TaCaNO2 (#123)
functional: DFT-LDA
shear modulus (Hill average): 127.3 GPa
Young's modulus (Hill average): 321.6 GPa
elastic constant C11: 491.5 GPa
elastic constant C12: 89.08 GPa
elastic constant C13: 98.53 GPa

Al2Ni3 (#127), at 6 GPa
functional: r²SCAN
volume: 12 Å³/atom

Co2NiGe2 (#127), at 20 GPa
functional: LAK
density of states within about 0.2 eV of the Fermi level: 0.607 states/eV per atom

In2Ag2Te3Se (#7)
functional: GGA-PBEsol
volume: 31 Å³/atom

CuPdLa2Si4 (#38)
functional: GGA-PBEsol
density of states within about 0.2 eV of the Fermi level: 0.296 states/eV per atom

InLaS2 (#166), at 1.5 GPa
functional: HSE
electron effective mass: 0.95 m_e

rhombohedral Al4C3 (#166)
functional: r²SCAN
formation energy: -0.3 eV/atom
observed: formation enthalpy = -207 kJ/mol, or -0.307 eV per atom (at 298 K, by solution calorimetry)

MnAu3Mg (P21/m)
functional: SevenNet-0 (machine-learned potential)
remark: without LO-TO splitting
highest zone-center phonon: 231 cm-1